Within DFT (PBEsol), CdRhNiSn (F-43m) is found to have an energy of formation of -0.2 eV per atom. bcc Mo was studied in PET-OMat-S (machine-learned potential), where its volume equals 16 Å³ per atom. When Mo (Im-3m) is measured, the volume is 15.57 Å³/atom (diffraction). ordered Sc₀.₂₅Ga₀.₅Al₀.₂₅N (P4̄m2, no. 115) was studied in PBEsol on HSE06 bands + SOC, where its hole mobility at 300 K (in the basal plane) equals 82.86 cm²/(V s), its hole mobility at 300 K (along c) equals 82.79 cm²/(V s), its hole mobility at 300 K (in the strained plane, on average) equals 82.82 cm²/(V s) and its hole mobility at 300 K (normal to the strained plane) equals 82.86 cm²/(V s). Within DFT (PBEsol), L12 TiPd₃ ([111] axis strained uniaxially by -3%) is found to have a lowest optical phonon at the zone centre (negative if imaginary) of 137.0 cm⁻¹. Al₃NAs₂ (I4̄m2, no. 119) (under uniaxial strain of +1.5% in the [110] direction, other dimensions fixed) was studied in DFT (r2SCAN), where its energy relative to the unstrained cell equals 2.142 meV/atom and its uniaxial stress, positive in tension equals 2.602 GPa. Within hybrid DFT (HSE06), Hf₂V₃Pt (R3̄m, no. 166) (remark: without LO-TO splitting) is found to have a top optical phonon of 322 cm⁻¹. Within PBEsol+DMFT, BaNiAs2 (Cmcm) is found to have a computed band gap of 0.0 eV. InGeCrF6 (P3) (+0.75% uniaxial strain along [11-20]) was studied in TPSSh, where its computed band gap equals 2.9 eV. PtCu₂ (P3̄m1, no. 164) was studied in vdW-DF-C09, where its density of states within about 0.2 eV of the Fermi level equals 0.344 states/eV per atom and its mean Fermi velocity equals 8.575 10⁵ m/s. Within DFT (PBEsol), MgSnF₆ (Fm3̄m, no. 225) is found to have a volume of 15 Å³ per atom. Within hybrid DFT (HSE06), TeSe₃O (P1, no. 1) (under biaxial strain of +2% in the (010) plane) is found to have a computed smallest direct gap of 2.289 eV. Within DFT (r2SCAN), TlVTe₃ (C222₁, no. 20) is found to have a volume of 30 Å³ per atom. Within DFT (r2SCAN), BaSe3 (P-421m) (+2.4% uniaxial strain along [100]) is found to have an energy relative to the unstrained cell of 1.741 meV/atom and a uniaxial stress, positive in tension of 0.786 GPa. TaWMoC₃ (R3, no. 146) was studied in DFT (PBEsol), where its bulk modulus equals 361 GPa. Within HISS, Y₂Sc₂Sn₂N (I4/mmm, no. 139) is found to have a volume of 22 Å³ per atom. InAl2GaSb4 (I-4) was studied in PET-OMAD-S+D3(BJ) (machine-learned potential), where its volume equals 29 Å³ per atom. FeRuRh₁₀ (C2/m, no. 12) was studied in DFT (PBEsol) (remark: not the ground state), where its density of states within about 0.4 eV of the Fermi level equals 1.227 states/eV per atom, its spin polarisation near the Fermi level equals 9.70 %, its shear modulus (Hill average) equals 165.1 GPa, its Young's modulus (Hill average) equals 414.9 GPa, its highest zone-centre vibration of the computed cell equals 257.1 cm⁻¹ and its largest spin moment on one atom equals 2.839 μB. Within DFT (PBEsol), Co2AuIn (P4/mmm) is found to have a volume of 14 Å³ per atom. InGaAlPAs₂ (Cm, no. 8) was studied in MACE-MPA-0 (machine-learned potential), where its volume equals 24 Å³ per atom. Within DFT (r2SCAN), CdAl4As4S (R3m) (+1.5% biaxial strain in the (0001) plane) (remark: without LO-TO splitting) is found to have a top optical phonon of 453 cm⁻¹. MgCoNi2C (P4/mmm) was studied in PBEsol+DMFT, where its largest lasting moment of a d shell in the paramagnet equals 0.350 μB, its largest instantaneous moment of a d shell equals 1.430 μB and its mass enhancement of the quasiparticles equals 1.486. Within DD-RSH-CAM, Sr₂Ca₂As₂S (I4/mmm, no. 139) is found to have a computed band gap of 1.5 eV. Ag₂GeSeTe (P2₁/m, no. 11) was studied in SevenNet-0 (machine-learned potential), where its volume equals 24 Å³ per atom. CsPbBr3 (I4/mcm) (-0.8% biaxial strain in the (110) plane) was studied in revM06, where its computed band gap equals 4.1 eV. Mn₃GaN (Pm3̄m, no. 221) was studied in hybrid DFT (HSE06), where its density of states within about 0.2 eV of the Fermi level equals 0.340 states/eV per atom, its spin polarisation near the Fermi level equals 11.74 % and its largest spin moment on one atom equals 3.981 μB. In experiments on it, the ordered moment is 2.34 μB (cubic, for Mn, 4.2 K). Within rVV10, Hf₂ZrSnSe₈ (P3m1, no. 156) is found to have a volume of 26 Å³ per atom. Within DFT (PBEsol), Cu3S2 (R32) (on the lattice of Pd3S2) is found to have a density of states within about 0.2 eV of the Fermi level of 1.063 states/eV per atom. CuNbO₃ (C2/m, no. 12) (under biaxial strain of -3% in the (100) plane) was studied in DFT (r2SCAN), where its lattice constant a equals 9.656 Å, its lattice constant b equals 8.293 Å, its lattice constant c equals 6.545 Å, its density equals 5.189 g/cm³, its mean distance to the nearest neighbour equals 1.836 Å and its shortest distance from O to its first shell of neighbours equals 1.792 Å. When CuNbO3 (C2/m) is measured, a = 9.499, b = 8.439, c = 6.768 Å (powder X-ray diffraction, on the paper's own axes). Sc₂RuPd (P4/mmm, no. 123) was studied in hybrid DFT (HSE06), where its lowest optical phonon at the zone centre (negative if imaginary) equals 131.4 cm⁻¹. La₂AlSbTe₆ (Cm, no. 8) was studied in rVV10, where its lowest optical phonon at the zone centre (negative if imaginary) equals -52.37 cm⁻¹. Ba₂CaB₂Se₄S₂ (P1̄, no. 2) was studied in HISS, where its mean electron mass equals 0.82 electron masses. Within DD-r2SCANH, Ag2ZnSnS4 (I-4) is found to have a computed band gap of 1.9 eV.